compound	space group	case	method	remark	result	experimental value
SrRuO3	I4/mcm	-	PW91	-	density of states within about 0.2 eV of the Fermi energy 0.491 states/eV per atom; near-E$_F$ spin polarization -23.43 %; largest single-site spin moment (m$_{max}$) 1.085 μ_B	SrRuO3 (Pnma): ordered moment = 1.4 μB (for Ru, at a low temperature, by neutron diffraction, on a powder)
Ti2Si3C5	P3m1	+1% uniaxial strain along [0001]	HSE06	doubtful: it includes the strain energy of another functional's geometry	strain energy 1.461 meV per atom	-
orthorhombic lutetium silver selenide (LuAgSe$_2$)	P2$_1$2$_1$2$_1$, #19	uniaxial strain ε = +2.4% along [100]	PBEsol	-	calculated energy gap 1.0 eV	-
monoclinic scandium copper aluminum oxide (ScCu$_2$AlO$_4$)	P2/m, #10	-	PBE	without LO-TO splitting	ω$_{max}$(Γ) 693 1/cm	-
zinc-blende CdSe	F-43m	-	PBE+D3(BJ)	-	compression modulus 51 GPa	CdSe (P63mc): bulk modulus = 53.2 GPa (ultrasonics)
NdSb	I4/mmm	-	PBE	-	net spin moment 0.0 μB per atom	NdSb (Fm-3m): saturation moment per atom = 1.405 μB (single crystal, in a saturating field, 1.8 K, high-field magnetization)
HgP2	P21/c	-	rev-vdW-DF2	doubtful: it includes the strain energy of another functional's geometry	formation enthalpy 0.1 eV/atom	-
GaAl6SbAs6	Cm	-	PET-MAD-S 1.6 (machine-learned potential)	-	compression modulus 64 GPa	-
tetragonal strontium zirconium ruthenium oxide (Sr$_2$ZrRuO$_6$)	I4/m, #87	-	MACE-MPA-0 (machine-learned potential)	-	lowest Γ-point phonon frequency excluding acoustic modes (imaginary reported as negative) -44.27 1/cm	-
trigonal ordered MgSe$_{0.25}$Te$_{0.75}$	P3m1, #156	(0001) in-plane biaxial strain of -1.5%, no out-of-plane cell relaxation	LDA	-	static ε$_r$ 8	-
Ga3AlO6	Cm	+1% biaxial strain in the (100) plane, other dimensions held	PBE+SOC	-	average electron effective mass 0.25 m_0	-
tetragonal copper lead tin telluride (Cu$_2$PbSnTe$_4$)	I$\bar{4}$, #82	-	PBE+D3	-	calculated energy gap 0.0 eV	-